Simulation summary

Formula; Symmetry; Case; Functional; Remark; Result; expt.
Al₁₂Si(001) surface; Im-3; slab thickness = 3.8 Å; LDA; doubtful; mean density of states in a window of roughly ±0.2 eV centred on EF 0.725 states/eV per atom; -
ThSe₂Cl₂; C2/m; nanosheet, 2 monolayers; HSE12; -; ionization energy 6.60 eV; -
NiHf₄Ge(100) surface; I422; slab thickness = 12.9 Å; r2SCAN; -; specific surface energy 2.27 J/m²; -
MgHgS2; Cm; (010) surface, 9.4 Å film; HISS; doubtful: the cell's symmetry or starting geometry may have kept it from a lower structure; calculated smallest direct gap 2.759 eV; -
Ru₂VNb(110) surface; P4/mmm; slab thickness = 8.2 Å; MS-B86bl; -; mean density of states in a window of roughly ±0.2 eV centred on EF 1.005 states/eV per atom; -
TiHfSi; Pnma; neutral Si-site vacancy, 24-site supercell; r2SCAN; -; "mean outward displacement of first-shell atoms from the defect site -0.015 Å; largest displacement of a host atom 0.278 Å"; -
HgGe₂Se₂Te; Cm; -; HSE06; -; calculated band gap 0.00 eV; -
In₃Pt₂; P-3m1; As-for-Pt substitution, 1 in every 12 substituted; PBEsol; doubtful; energy of substitution 2.03 eV; -
rhombohedral Al₈Mn₅; -; Si-for-Mn substitution (next to 6 Al and 6 Mn), 1 in every 10 substituted; PBEsol; doubtful; "mean density of states in a window of roughly ±0.4 eV centred on EF 0.635 states/eV per atom; spin polarization near EF -1.77 %; net spin magnetization integrated over the cell 2.279 μ_B; max. atomic spin moment ms 1.430 μ_B"; -
In₂PdLa₃Mg₃; -; thin (10-10)-oriented layer, film thickness ~13 Å, plane indexed on the ordered lattice, Sn replacing the outermost In atoms; MGGAC; -; mean density of states in a window of roughly ±0.2 eV centred on EF 0.829 states/eV per atom; -
Fe₂Ge₃; P-4c2; neutral Ge-site vacancy (5-fold site), 40-site supercell; r2SCAN; doubtful; "net spin magnetization integrated over the cell 4 μ_B; max. atomic spin moment ms 2.030 μ_B"; -
NaLiTe; Pnma; (001) surface, 8.3 Å film; vdW-DF2; -; ionization energy 3.96 eV; -
CoYGe₂(100) surface; Cmcm; slab thickness = 6.1 Å; LDA; -; workfunction 3.99 eV; -
Ga₂Zn₂Au₅; -; thin (001)-oriented layer, film thickness ~10 Å, plane indexed on the ordered lattice, Cu replacing the outermost Au atoms; PBEsol; -; mean density of states in a window of roughly ±0.2 eV centred on EF 0.272 states/eV per atom; -
Mg2Nb2O7; C2/m; (110) surface, 15.5 Å film; HSE06; -; CBM depth below vacuum 3.67 eV; -
AlMo₂Ti; F-43m; Ga-for-Al substitution, 1 in every 16 substituted; r2SCAN; -; mean density of states in a window of roughly ±0.4 eV centred on EF 0.862 states/eV per atom; -
ZrTiIr2Co2Zn2; P-4m2; Ta substituting for Ti, 1 in 4; LDA; doubtful: the average over energy may be far from the value at the Fermi level itself, and can even change the other way; mean density of states in a window of roughly ±0.4 eV centred on EF 0.481 states/eV per atom; -
Pd₃Yb; Pm-3m; -; PET-OMat-S (machine-learned potential); -; cell volume per atom 17.1 A^3/atom; volume 16.48 Å³/atom (diffraction)
MoPAs(010) surface; Cmc2₁; slab thickness = 17.2 Å; r2SCAN; -; specific surface energy 1.07 J/m²; -
Mn₅Ta; Cmmm; -; PBEsol; -; "mass per unit volume 10.64 g/cm3; mean nearest-neighbor separation 2.400 Å; a-axis length 3.998 Å; b lattice parameter 11.91 Å; c 2.987 Å; avg. distance from Mn to its 8 NNs 2.483 Å"; -
Ag₂CuFr₃Sb₂; C2/m; -; PET-MAD-S 1.6 (machine-learned potential); doubtful: the cell and its end members may not have kept one structure; ΔH_mix relative to Fr₃Ag₃Sb₂ (R-3m) and Fr₃Cu₃Sb₂ (R-3m) -1.058 meV atom⁻¹; -
Pd₃Fr₂Te₄(110) surface; Fmmm; slab thickness = 6.0 Å; MS0; -; ionization energy 3.25 eV; -
SnIrCe; P-62m; Au-for-Ir substitution (next to 3 Ce and 6 Sn), 1 in every 9 substituted; PBEsol; -; "a-axis length 7.420 Å; c 4.052 Å; ⟨dNN⟩ (dopant site, 9-fold coordination) 2.918 Å; relative change in mean atomic volume 1.306 %"; -
cesium hexabromouranate(IV); Fm-3m; (111) surface plane, slab thickness = 19.1 Å; PBEsol; doubtful; workfunction 4.08 eV; -
RhIr₃(111) surface; Pm-3m; slab thickness = 4.4 Å; r2SCAN+SOC; -; workfunction 5.38 eV; -
Cs2PtI6; Fm-3m; -; r2SCAN; -; a-axis length 11.57 Å; a = 11.37 Å (powder)
PtPd₂F₉; P321; -; PBEsol; -; mean density of states in a window of roughly ±0.4 eV centred on EF 0.732 states/eV per atom; -
γ-zirconium monohydride(101) surface; -; slab thickness = 8.1 Å; PBEsol; -; mean density of states in a window of roughly ±0.2 eV centred on EF 0.858 states/eV per atom; -
In₄CuAg₃Te₈; P-4; Ge-for-In substitution (site 2 of 3), 1 in every 8 substituted; PBEsol; -; energy of substitution 1.14 eV; -
tellurium dioxide; P2₁2₁2₁; Si-for-Te substitution, 1 in every 8 substituted; DD-r2SCANH; -; "calculated largest spacing between adjacent energy levels near the Fermi level 4.853 eV; calculated HOMO-LUMO energy gap ΔEHL 4.853 eV"; TeO2 (P41212): optical gap 3.69 eV (from a Tauc plot for an indirect gap, at room temperature, by diffuse reflectance, on a powder)
MgO8Cl2; P21/c; S substituting for Cl, 1 in 8; PBEsol; -; "net spin magnetization integrated over the cell 1 μ_B; max. atomic spin moment ms 0.386 μ_B"; -
Al₁₁PdLa; P-1; neutral O interstitial, 26-atom supercell, referenced to the pure elements; r2SCAN; -; formation energy -4.09 eV; -